| crystal | symmetry | case | experiment | method | volume [Å³/atom] |
|---|---|---|---|---|---|
| tetragonal S4SnTi | I-4, tetragonal | ε_[001] = +1.5%, uniaxial | - | PET-OMAD-S (machine-learned potential) | 25.6 |
| orthorhombic C4NbTa2Ti | Cmmm, orthorhombic | -0.8% biaxial strain parallel to (001) | - | MACE-MPA-0 (machine-learned potential) | 10.9 |
| monoclinic CoFeGa2 | P21, monoclinic | - | - | DFT (PBEsol) | 12.3 |
| tetragonal Cu2IN | I-4m2, tetragonal | under 6 GPa pressure | - | DFT-LDA | 17.7 |
| trigonal AsClCu2 | P3m1, trigonal | - | - | DFT (PBEsol) | 16.6 |
| Rb2CuSbCl6 | P-3m1 | at 6 GPa | - | MACE-MPA-0 (machine-learned potential) | 23.8 |
| orthorhombic BCr | - | ε_[010] = -1%, uniaxial | unstrained BCr (Cmcm): volume = 8.55 Å³/atom (diffraction) | PET-OMat-S (machine-learned potential) | 8.3 |
| GeSi2O6 | C222 | -1% uniaxial strain along [001] | - | DFT (PBE) | 14.9 |
| triclinic CuH12N2O6Sn | P-1, triclinic | +1.5% biaxial strain parallel to (100) | unstrained CuH12N2O6Sn (P-1): volume = 7.88 Å³/atom (diffraction) | PET-OMat-S+D3(BJ) (machine-learned potential) | 7.8 |
| orthorhombic AuPdSn8 | C222, orthorhombic | -3% biaxial strain parallel to (100) | - | r2SCAN meta-GGA | 24.1 |
| orthorhombic MnNi | Amm2, orthorhombic | under 5 GPa pressure | MnNi (P4/mmm) at ambient pressure: volume = 11.89 Å³/atom (diffraction) | MEAM (force field) | 11.4 |
| orthorhombic AsBInSb | Pmm2, orthorhombic | under 1.5 GPa pressure | - | DFT (PBEsol) | 21.9 |
| cubic AlCoCu | F-43m, cubic | - | - | DFT (PBE) | 14.2 |
| orthorhombic AgF3Zn | Pnma, orthorhombic | - | AgF3Zn (Pm-3m): volume = 11.77 Å³/atom (diffraction) | DFT (PBEsol) | 12.4 |
| trigonal ordered MoS1.25Se0.75 | P3m1, trigonal | +1% biaxial strain parallel to (0001) | - | PET-MAD-S 1.6+D3(BJ) (machine-learned potential) | 19.1 |
| B2 NiAl | Pm-3m | -1% biaxial strain in the (110) plane | unstrained NiAl (Pm-3m): volume = 11.96 Å³/atom (diffraction) | EAM (force field) | 11.2 |